## ordered Mg₀.₅Cd₀.₅GeP₂ (I4̄), Ag_Cd center, site fraction 1/5
HISS results
remark: doubtful: the moment doesn't fit the electron count, so bands are partly filled on this k-mesh
calculated largest eigenvalue gap in the neighborhood of the Fermi level: 1.546 eV
calculated gap between the highest occupied and lowest unoccupied levels: 0.000 eV
cell spin magnetic moment: 0.751 μ_B
largest local spin magnetic moment μ_spin: 0.114 μ_B

## CsHS₂O₇ (P1̄), N_O center (site 7 of 7), site fraction 1/28
N12-SX results
calculated largest eigenvalue gap in the neighborhood of the Fermi level: 4.666 eV
calculated gap between the highest occupied and lowest unoccupied levels: 2.984 eV
cell spin magnetic moment: 1 μ_B
largest local spin magnetic moment μ_spin: 0.559 μ_B

## Cd3SeTe2 (P-4m2), Sb substituting for Te (site 2 of 3), 1 in 8
HSE06 results
calculated largest eigenvalue gap in the neighborhood of the Fermi level: 0.883 eV
calculated gap between the highest occupied and lowest unoccupied levels: 0.000 eV

## Rb₄PbBr₆ (R3̄c)
HSE12 results
calculated largest eigenvalue gap in the neighborhood of the Fermi level: 5.172 eV
calculated gap between the highest occupied and lowest unoccupied levels: 5.172 eV

## zircon-type ScVO₄ (I4₁/amd), Fe_V center, doped with 25% iron
HSE06 results
calculated largest eigenvalue gap in the neighborhood of the Fermi level: 2.190 eV
calculated gap between the highest occupied and lowest unoccupied levels: 2.190 eV
cell spin magnetic moment: 3 μ_B
largest local spin magnetic moment μ_spin: 2.300 μ_B
experiment: undoped ScVO4 (I41/amd): optical gap = 3.49 eV (77 K, lowest band of the luminescence excitation spectrum)

## Ag₃TaSSe₃ (R3m)
rev-vdW-DF2 results
calculated largest eigenvalue gap in the neighborhood of the Fermi level: 1.278 eV
calculated gap between the highest occupied and lowest unoccupied levels: 1.278 eV

## CsNbP2O8 (C2/m)
DD-PBE0 results
calculated largest eigenvalue gap in the neighborhood of the Fermi level: 5.857 eV
calculated gap between the highest occupied and lowest unoccupied levels: 5.857 eV

## K₂SnSe₃ (P1̄), Se_Sn (q = 0) center, supercell of 36 atoms
N12-SX results
calculated largest eigenvalue gap in the neighborhood of the Fermi level: 2.229 eV
calculated gap between the highest occupied and lowest unoccupied levels: 2.229 eV

## c-Zr₃N₄
HSE06 results
calculated largest eigenvalue gap in the neighborhood of the Fermi level: 1.578 eV
calculated gap between the highest occupied and lowest unoccupied levels: 1.578 eV
experiment: band gap = 1.6 eV (cubic (c-Zr3N4))

## thoreaulite (Ta₂SnO₆), vanadium atom occupying a Ta lattice site, site fraction 1/8
RS-DDH results
calculated largest eigenvalue gap in the neighborhood of the Fermi level: 2.333 eV
calculated gap between the highest occupied and lowest unoccupied levels: 2.333 eV

## ordered CdSe₀.₆Te₀.₄ (I4̄m2), In_Cd center (site 3 of 3), site fraction 1/15
HSE06 results
calculated largest eigenvalue gap in the neighborhood of the Fermi level: 1.038 eV
calculated gap between the highest occupied and lowest unoccupied levels: 0.000 eV
experiment: CdSe0.6Te0.4 (hexagonal, P63mc): band gap = 1.55 eV (film, optical absorption)

## La2NbO5 (I4/m), neutral La-on-Nb antisite, 32-atom cell
DD-r2SCANH results
calculated largest eigenvalue gap in the neighborhood of the Fermi level: 3.145 eV
calculated gap between the highest occupied and lowest unoccupied levels: 3.145 eV